1. disodium hexachlorostannate (Na2SnCl6) (space group R3): r2SCAN net moment 0.00 μB/atom
2. F4 Hg1 Rb2 (space group I4/mmm): r2SCAN density-of-states mass of the electrons 0.65 mₑ, electron mass in the lightest direction 0.60 mₑ, electron mass in the heaviest direction 0.79 mₑ, electrons' distance to the next band at their edge 4.04 eV, density-of-states mass of the holes 2.44 mₑ, hole mass in the lightest direction 0.64 mₑ
3. CuBr, doped with 10^16 cm⁻³ Zn, grown at 350 °C with anion share 0.69: VASP (PBEsol with hybrid band edges) log10 of the holes per cm³ 16.04, acceptor level 0.238 eV
4. Li1 Te2 Y1 (space group R-3m): r2SCAN+rVV10 density 5.11 g/cm³, energy above competing phases -38 meV/atom, cohesive energy 4.27 eV/atom
5. Ca2 Ir1 Mn1 Si2 (space group P4/nmm): r2SCAN volume 20.1 Å³/atom
6. Si(SCH3)4 at 250 °C: B3LYP-D3(BJ) energies with OrbMol vibrations in transition-state theory log10 of the selectivity for oxide -1.49
7. cubic rubidium trifluorocadmate: r2SCAN volume 17.2 Å³/atom
8. K2NiF4-type Ba2ZrO4: r2SCAN+rVV10 volume 16.8 Å³/atom; vs measured: volume 17.16 Å³/atom (diffraction)
9. 4H-SiC sample with 10^20.2 aluminum impurity atoms per cubic centimeter, grown at an anion share of 1 and a temperature of 1425 °C: our DFT code (r2SCAN) log10 of the holes per cm³ 19.77, acceptor level 0.160 eV, log10 of the compensating charge per cm³ 15.58, supersaturation 0.283 eV
10. Ru1 Sc2 (space group I4/mcm): PBE volume 20.0 Å³/atom
11. H–Si–Si–OCH3 surface dimer under −1% strain: VASP (PBE, half hole) O 1s shift -0.13 eV, Si 2p shift of the left atom 0.26 eV
12. Si: the Si(001) surface with 1 F added and 3 Si removed, structure cd9e57: r2SCAN energy from the start -0.93 eV
13. magnesium boronitride (Mg3BN3) (space group P6_3/m): HSE06 calculated least direct gap 3.79 eV
14. D023 HfAl3 (space group I4/mmm): r2SCAN volume 16.9 Å³/atom
15. Ge1 Na2 S3 (space group C2/m): r2SCAN energy of formation -0.85 eV/atom
16. Au2 La1 (space group Imma): r2SCAN+rVV10 volume 23.5 Å³/atom
17. ScZr3 (space group I4/mmm), (101) surface: PBE surface energy 1.51 J/m2
18. Co1 Ga3 (space group Cmcm): r2SCAN largest atomic moment 0.71 μB, magnetisation 0.00 T, size of the spin polarisation at Fermi level 0.0 %, lead of parallel spins over the best other order -16 meV per magnetic atom
19. As1 Pd8 Sn2 (space group P4/mmm): r2SCAN energy of formation -0.49 eV/atom
20. Be3 O7 Te1 Zn1 (space group R3m): r2SCAN volume 10.1 Å³/atom
21. Be1 Cu1 Se2 Tl1 (space group Pmc2_1): r2SCAN+rVV10 density 7.34 g/cm³, energy above competing phases 143 meV/atom, cohesive energy 3.58 eV/atom
22. As1 La3 S3 (space group R3c): HSE06 calculated band gap 1.45 eV
23. Ba1 In1 Lu1 Te4 (space group Pnma): r2SCAN+rVV10 volume 33.4 Å³/atom
24. 425 °C-annealed MoS2 with a WS2 content of 50% and niobium doping of 10^20.63 cm⁻³ (growth conditions: 900 °C, anion share 0.85, 10^−3.5 bar hydrogen): our DFT code (r2SCAN) (remark: hydrogen from H2 or its compound with the anion, whichever gives it the lower chemical potential) log10 of the holes per cm³ 20.63, acceptor level 0.104 eV, log10 of the solubility per cm³ 20.76, supersaturation -0.0924 eV